{"compound": "6H-SiC", "space_group": "P63mc", "method": "GFN1-xTB (tight binding)", "hole effective mass (harmonic mean over directions) [m_e]": 0.886, "lab value": "hole mass = 1 m_e (6H)"}
{"compound": "C2H9N4O4P", "space_group": "Cc, #9", "method": "optB88-vdW", "remark": "doubtful", "hole effective mass (harmonic mean over directions) [m_e]": 5.715}
{"compound": "F6 Ga1 Sb1", "space_group": "R-3, #148", "method": "LDA", "remark": "doubtful", "hole effective mass (harmonic mean over directions) [m_e]": 2.101}
{"compound": "Sn2PtS6", "space_group": "P-3m1", "method": "r²SCAN+D3(BJ)", "hole effective mass (harmonic mean over directions) [m_e]": 2.386, "modulus of rigidity (Hill average) [GPa]": 26.42, "aggregate Young's modulus Y (VRH) [GPa]": 65.32, "elastic modulus C11 [GPa]": 160.0, "elastic modulus C12 [GPa]": 43.06}
{"compound": "Cd6 S2 Se5 Zn1", "space_group": "R3m, #160", "system": "-3.6% biaxial (0001) strain at constant perpendicular cell length", "method": "r²SCAN", "hole effective mass (harmonic mean over directions) [m_e]": 0.319, "strain energy [meV/atom]": 30.86, "average in-plane stress (σxx + σyy)/2 (tensile > 0) [GPa]": -5.195}
{"compound": "S3 Sr1", "space_group": "Aea2, #41", "method": "r²SCAN", "hole effective mass (harmonic mean over directions) [m_e]": 0.749}
{"compound": "Mg1 O4 Zn3", "space_group": "Pmc21, #26", "system": "shear strain of +3% between the [010] and [001] directions", "method": "r²SCAN+D4", "hole effective mass (harmonic mean over directions) [m_e]": 0.882, "strain energy [meV/atom]": 1.433, "stress in shear [GPa]": 1.278}
{"compound": "Cd1 Se5 Zn4", "space_group": "I-4m2, #119", "method": "TASK", "hole effective mass (harmonic mean over directions) [m_e]": 0.350}
{"compound": "C8H4As2", "space_group": "P21/c, #14", "system": "at 4 GPa", "method": "optB88-vdW", "hole effective mass (harmonic mean over directions) [m_e]": 0.449}
{"compound": "delta-GaSe", "space_group": "P63mc, #186", "system": "shear strain of +3% between the [1-100] and [11-20] directions", "method": "GAM", "hole effective mass (harmonic mean over directions) [m_e]": 0.278, "lab value": "GaSe (P63mc): hole mass = 1.17 m_e (film, 3 layers, in the basal plane, room-temperature ARPES)"}
{"compound": "Al1 Ga1 In2 Se4", "space_group": "I-4, #82", "method": "GGA-PBEsol", "hole effective mass (harmonic mean over directions) [m_e]": 0.520}
{"compound": "I2 K1 Tl1", "space_group": "R-3m, #166", "system": "at 2 GPa", "method": "r²SCAN", "hole effective mass (harmonic mean over directions) [m_e]": 0.795}
{"compound": "KNaSr2Cl6", "space_group": "R3", "method": "mBJ", "remark": "doubtful", "hole effective mass (harmonic mean over directions) [m_e]": 8.176}
{"compound": "As1 Ca1 I1 Zn1", "space_group": "R-3m, #166", "system": "shear strain of +1.8% between the [1-100] and [0001] directions", "method": "SOGGA", "hole effective mass (harmonic mean over directions) [m_e]": 0.269}
{"compound": "Ag3 Au1 K4 S8 Zr2", "space_group": "C2, #5", "system": "uniaxial [001] strain of -0.8%", "method": "GGA-PBEsol", "remark": "doubtful", "hole effective mass (harmonic mean over directions) [m_e]": 0.780}
{"compound": "C4 S6", "space_group": "P21/c, #14", "method": "MGGAC", "hole effective mass (harmonic mean over directions) [m_e]": 2.053}
{"compound": "BaPbSn2O6", "space_group": "Amm2", "method": "AM05", "hole effective mass (harmonic mean over directions) [m_e]": 1.375}
{"compound": "O10 Sn3 Sr4", "space_group": "I4/mmm, #139", "system": "biaxially strained by +1.6% in the (100) plane", "method": "r²SCAN", "hole effective mass (harmonic mean over directions) [m_e]": 1.309, "strain energy [meV/atom]": 6.467, "average in-plane stress (σxx + σyy)/2 (tensile > 0) [GPa]": 4.758}
{"compound": "Pt1 S4 Sn1", "space_group": "P3m1, #156", "system": "-3% biaxial (0001) strain at constant perpendicular cell length", "method": "rev-vdW-DF2", "hole effective mass (harmonic mean over directions) [m_e]": 1.032, "strain energy [meV/atom]": 25.54, "average in-plane stress (σxx + σyy)/2 (tensile > 0) [GPa]": -6.627}
{"compound": "Ag2 Cd1 Se2 Si1 Te2", "space_group": "Pm, #6", "method": "r²SCAN", "remark": "doubtful", "hole effective mass (harmonic mean over directions) [m_e]": 0.688}
{"compound": "C4H9NO2Se", "space_group": "P-1, #2", "system": "uniaxial [010] strain of -1%", "method": "r²SCAN+D3(BJ)", "remark": "doubtful", "hole effective mass (harmonic mean over directions) [m_e]": 2.667}
{"compound": "Ga1 In1 Mg1 O6 Si1", "space_group": "R3, #146", "method": "BEEF-vdW", "hole effective mass (harmonic mean over directions) [m_e]": 1.900}
{"compound": "Hg1 Pb2 Se5 Zn2", "space_group": "R3m, #160", "method": "AK13", "hole effective mass (harmonic mean over directions) [m_e]": 0.498}
{"compound": "Al2 O6 Te1", "space_group": "P-31m, #162", "system": "biaxially strained by +3% in the (11-20) plane", "method": "HLE16", "remark": "doubtful", "hole effective mass (harmonic mean over directions) [m_e]": 1.014}